First-principles data

When As2Se3 [C2/m, #12] (uniaxial strain ∥ [010]: -1.5%, transverse dimensions constant) is calculated with PBEsol+D3(BJ), the calculated bandgap energy is 0.0 eV. When unstrained As2Se3 (amorphous) is measured, the optical gap is 1.73 eV (optical absorption and reflectivity).
When CaMgTe2 [P4/mmm, #123] is calculated with vdW-DF3-opt1, the calculated bandgap energy is 0.2 eV.
We ran r2SCAN meta-GGA on Na2RbAs [R-3m, #166] and found that its calculated bandgap energy is 0.5 eV.
When Zn4CaSe5 [I-4m2, #119] is calculated with HSE06 hybrid DFT, the calculated bandgap energy is 2.4 eV.
We ran r²SCAN+D3(BJ) on La2InAl [P4/mmm] and found that its calculated bandgap energy is 0.0 eV.
When Nb4N3 [R-3m] is calculated with r2SCAN meta-GGA, the calculated bandgap energy is 0.0 eV. When Nb4N3 (tetragonal, I4/mmm) is measured, the band gap is 0 eV (a metal, no gap).
We ran HSE06 hybrid DFT on α-PbO2-type GeO2 and found that its calculated bandgap energy is 4.0 eV. Experimentally, GeO2 (rutile, P42/mnm) has a band gap of 4.68 eV (10 K, optical absorption).
We ran HSE06 hybrid DFT on TaNbCo3Cu [R3m] (+1.5% biaxial strain in the (0001) plane) and found that its calculated bandgap energy is 0.0 eV.
We ran r2SCAN meta-GGA on Hf5Se [C2/m] and found that its calculated bandgap energy is 0.0 eV.
When GaInSc2N4 [P3m1, #156] (+0.8% [0001] uniaxial strain) is calculated with evGW0@r²SCAN, the calculated bandgap energy is 2.5 eV.
We ran M05-2X on Ag2KPO3S [Cm, #8] and found that its calculated bandgap energy is 5.5 eV.
When HfPb2 [Cmcm] is calculated with HSE06 hybrid DFT, the calculated bandgap energy is 0.0 eV.
We ran SCAN0 on TiCu2BaS3Se [P1, #1] and found that its calculated bandgap energy is 2.8 eV.
When TlScZnSSe3 [P1, #1] is calculated with r²SCANh, the calculated bandgap energy is 1.9 eV.
We ran HSE06 hybrid DFT on Cu2O [Pn-3m, #224] ((110)-plane biaxial strain: +1%) and found that its calculated bandgap energy is 2.0 eV. In experiments on unstrained Cu2O (cuprite, Pn-3m), the band gap is 2.17 eV (single crystal, 1.2 K, optical absorption).
When K3TaSeTe3 [R3m] (+0.8% uniaxial strain along [1-100]) is calculated with DD-r²SCANH, the calculated bandgap energy is 2.8 eV.
We ran DD-RSH-CAM on HfS2 [P21/c, #14] and found that its calculated bandgap energy is 1.7 eV. Experimentally, HfS2 (C6) has a band gap of 1.96 eV (indirect).
When YCuTe2 [R3m, #160] (in the unit cell of CuInTe2) is calculated with r2SCAN meta-GGA, the calculated bandgap energy is 0.4 eV. Experimentally, unstrained YCuTe2 (low-temperature trigonal, P-3m1) has a band gap of 0.6 eV (ceramic).
When Cu7Rh [P4/mmm, #123] is calculated with HSE06 hybrid DFT, the calculated bandgap energy is 0.0 eV.
We ran HSE06 hybrid DFT on ScRbTe2 [P-3m1, #164] and found that its calculated bandgap energy is 1.7 eV.
We ran r²SCAN0 on AlSr2GeP [P21/m, #11] and found that its calculated bandgap energy is 1.2 eV.
When WO3 [P4/nmm, #129] ((100)-plane biaxial strain: -3.6%) is calculated with HSE06 hybrid DFT (remark: doubtful: the cell's symmetry or starting geometry may have kept it from a lower structure), the calculated bandgap energy is 1.7 eV. Experiment gives WO3 (P21/c) a band gap of 2.8 eV (n-type).
We ran r2SCAN meta-GGA on V3TiC2N2 [I4/mmm, #139] (in the unit cell of TiNb3C2N2) and found that its calculated bandgap energy is 0.0 eV.
When PtVHfS6 [P3m1, #156] (in the unit cell of HfNbPtS6) is calculated with DFT-LDA, the calculated bandgap energy is 0.0 eV.